Calculated properties

Formula & Space group & System & measured & Functional & Remark & Result \\
\hline
FePd$_4$ & R-3m & - & - & DFT-PBE & - & net magnetic moment μ 0.8 μB/atom \\
rock-salt barium monoselenide & - & - & volume = 35.94 Å³/atom (diffraction) & MACE-MPA-0 (machine-learned potential) & - & atomic volume 37 Å^3/atom \\
YFe2 & P63/mmc & - & YFe2 (Fd-3m): saturation moment per atom = 0.9667 μB (4.2 K, saturation magnetization) & DFT-PBE & - & net magnetic moment μ 1.0 μB/atom \\
YZn$_3$PAs$_2$ & P-6m2 & - & - & DFT (LDA) & - & calculated VBM–CBM gap 0.5 eV \\
Hf$_3$V$_6$W$_4$As & P6$_3$/mmc & - & - & DFT-PBE & - & unit cell dimension a 8.377 Å; cell length c 7.978 Å \\
Ti3HfCN3 & R3m & +3% biaxial strain in the (0001) plane & - & PET-OMAD-S (machine-learned potential) & - & atomic volume 10 Å^3/atom \\
fergusonite yttrium orthoniobate & - & - & volume = 12.36 Å³/atom (diffraction) & DFT-PBEsol & - & atomic volume 12 Å^3/atom \\
SrPbSe$_2$ & R-3m & - & - & WC & - & electron band mass 0.20 mₑ \\
LaZrBr$_2$ & R3m & -1% (0001) biaxial strain & - & PBE+D3(BJ) & doubtful: the average over energy may be far from the value at the Fermi level itself, and can even change the other way & mean density of states in a window of roughly ±0.2 eV centred on E$_F$ 1.100 states/eV per atom \\
AuAlTe$_2$ & P3m1 & -3.6% (0001) biaxial strain & - & DFT-PBE & - & mean density of states in a window of roughly ±0.2 eV centred on E$_F$ 0.276 states/eV per atom; ⟨v$_F$⟩ 3.563 10⁵ m/s \\
SnSi$_2$O$_6$ & C2 & -3% [100] uniaxial strain & - & PET-MAD-S 1.6 (machine-learned potential) & without LO-TO splitting & top zone-centre optical mode 1070 1/cm \\
Cu4BN2Cl & P4/mmm & - & - & MACE-MPA-0 (machine-learned potential) & - & atomic volume 13 Å^3/atom \\
K$_4$Ag$_2$AsBi & Amm2 & - & - & DFT-PBEsol & - & min. optical phonon freq. at Γ (imag. as negative) 51.34 1/cm \\
Ag2CuSn & P3m1 & at 7.5 GPa & - & DFT-PBEsol & - & mean density of states in a window of roughly ±0.2 eV centred on E$_F$ 0.323 states/eV per atom \\
SrPbRu$_2$O$_6$ & Amm2 & (001) biaxial strain, ε$_∥$ = +2.4%, ε$_⊥$ = 0 & - & DFT-PBEsol & - & mean density of states in a window of roughly ±0.2 eV centred on E$_F$ 0.581 states/eV per atom; E$_{strained}$ − E$_{unstrained}$ 17.61 meV per atom; average of the two in-plane principal stresses (tension taken as positive) 9.556 GPa \\
SnZrSi$_2$O$_8$ & I-4m2 & - & - & DFT-PBEsol & without LO-TO splitting & top zone-centre optical mode 991 1/cm \\